| Crystal | Symmetry | experiment | Method | Remark | Calculated band gap [eV] |
|---|---|---|---|---|---|
| BiRhSe | P2_13 | - | r2SCAN+rVV10 | - | 0.46 |
| K2S2O7 | C2/c | - | GW (G0W0@r2SCAN) | - | 9.53 |
| Sr4TeS3 | R-3m | - | HSE06 | - | 2.25 |
| Rb(ClO4)Ne | P6_3mc | - | DD-r2SCANH with spin-orbit coupling | - | 11.25 |
| Rb2LiIrBr6 | P-3m1 | - | HSEsol | - | 3.05 |
| Mn3Pd2F10 | Pbcn | - | r2SCAN+U | - | 1.38 |
| Sc2GaAs | Cmcm | - | r2SCAN | - | 0.00 |
| CdZn(OH)4 | P2_1 | - | HSE06 | - | 3.73 |
| CsNiAsO4 | R-3 | - | r2SCAN+U | - | 3.74 |
| lithium aluminum tetrafluoride | I-4m2 | - | r2SCAN | - | 8.49 |
| RbTlSbF5 | Cm | - | HSE06 | - | 4.48 |
| K2ZnTe2 | P-4m2 | K2ZnTe2 (Ibam): band gap = 3.0 eV (powder, optical) | HSE06 | - | 1.48 |
| RuPSe | P2_1/c | - | GW (G0W0@r2SCAN) | - | 0.66 |
| BaLaCuS3 | Pnma | - | r2SCAN | - | 1.28 |
| NaLi2PO4 | Cmc21 | - | r2SCAN | - | 6.00 |
| LaInH | P4/mmm | - | r2SCAN | - | 0.00 |
| CrGa2 | P6/mmm | - | PBE | - | 0.00 |
| zinc germanium dinitride | Pmc2_1 | ZnGeN2 (Pna21): band gap = 3.2 eV (powder, diffuse reflectance at room temperature) | HSE06 | - | 2.75 |
| TmNiBe2 | Cmcm | - | PBE | 4f levels left out | 0.00 |
| La2OS2 | P2_1/c | - | r2SCAN | - | 2.74 |
| Mg5Be2B13 | R-3m | - | PBE | - | 0.00 |
| CsCuSe | Cmce | - | HSE06 | - | 1.76 |
| dirubidium peroxide | Immm | - | DD-RSH-CAM with spin-orbit coupling | - | 6.05 |
| CaLu2Ag2S5 | Cm | - | HSE06 | - | 2.47 |
| Tl3Be2Br11 | P321 | - | DD-RSH-CAM with spin-orbit coupling | - | 2.54 |
| NH4Sn2I5 | I222 | - | HSE06 | - | 1.05 |
| Ti3AsTe2 | R-3m | - | r2SCAN+rVV10 | - | 0.00 |
| CsSmMgTe3 | Cmcm | - | PBE | 4f levels left out | 1.70 |
| manganese(II) tellurite | Pnma | - | r2SCAN | - | 2.36 |
| rubidium ferrate(VI) | P-3m1 | - | r2SCAN+U | - | 2.23 |
| elpasolite Cs2NaScF6 | - | - | r2SCAN | - | 7.68 |
| AgAu2I3 | Cmc2_1 | - | r2SCAN+rVV10 | - | 1.88 |